{"formula": "NF3", "sg": "Pa-3", "xc": "rev-vdW-DF2", "atomic volume [Å3/atom]": 15.6}
{"formula": "olivine lithium nickel phosphate", "expt.": "ordered moment 2.2 μB (for Ni, give or take 0.2, at 5 K, by neutron diffraction, on a single crystal)", "xc": "r²SCAN+U", "largest atomic magnetic moment [μ_B]": 1.73, "saturation magnetization [T]": 0.00, "FM stabilisation energy against the most favourable competing order [meV per magnetic atom]": -8}
{"formula": "LiGeS2", "sg": "R-3m, no. 166", "xc": "DFT (r2SCAN)", "atomic volume [Å3/atom]": 17.0}
{"formula": "YMg(CN2)N", "sg": "R3m, no. 160", "xc": "DFT (r2SCAN)", "net magnetic moment μ [Bohr magnetons per atom]": 0.00}
{"formula": "(010)-oriented CsDyCdTe3 surface", "sg": "Cmcm, no. 63", "xc": "r²SCAN+rVV10", "specific surface energy [J m⁻²]": 0.28}
{"formula": "Ag3AuSb4Te4", "sg": "Pc", "xc": "r²SCAN+rVV10", "formation energy [eV atom⁻¹]": -0.05}
{"formula": "ferric arsenate", "sg": "Cmmm, no. 65", "xc": "HSE06, on the structure from r²SCAN+U", "ε∞": 4.83}
{"formula": "strontium diazenide", "sg": "I4/mmm, no. 139", "expt.": "bulk modulus 78 GPa (298 K, synchrotron powder XRD in a diamond-anvil cell)", "xc": "r²SCAN, Reuss's bound at 300 K", "r2SCAN-calculated K_Reuss at 300 K [GPa]": 65.9}
{"formula": "Ni2AlSi", "sg": "Fm-3m, no. 225", "xc": "DFT (r2SCAN)", "bulk elastic modulus [GPa]": 203}
{"formula": "Al2B5", "sg": "R-3m, no. 166", "xc": "DFT (r2SCAN)", "atomic volume [Å3/atom]": 8.5}
{"formula": "AgGa3", "sg": "Pmm2, no. 25", "xc": "r²SCAN+rVV10", "formation energy [eV atom⁻¹]": 0.07}
{"formula": "Hg3Mo8Se16", "sg": "R-3m, no. 166", "xc": "r²SCAN+rVV10 with the gap of HSE06, with independent particles", "maximum refractive index over all polarization directions at a wavelength of 1550 nm": 3.83}
{"formula": "LuNbO3", "sg": "Ima2, no. 46", "case": "gap: HSE06, wavelength: 589, thickness: 500", "xc": "r²SCAN with spin-orbit coupling, by independent particles and with the shift to HSE06's gap, where absorption reaches 1 per μm", "photon energy at which the absorption coefficient reaches 1 μm⁻¹ with spin-orbit coupling [eV]": 2.24}
{"formula": "HfNb5InSb", "sg": "Pmm2, no. 25", "xc": "DFT (PBEsol)", "atomic volume [Å3/atom]": 18.5}
{"formula": "Hf2Ti2N3Cl2", "sg": "P-3m1, no. 164", "xc": "DFT-LDA", "formation energy [eV atom⁻¹]": -2.04}
{"formula": "NdY2Ta3O12", "sg": "C2/c", "xc": "DFT (r2SCAN)", "static relative permittivity": 19.2}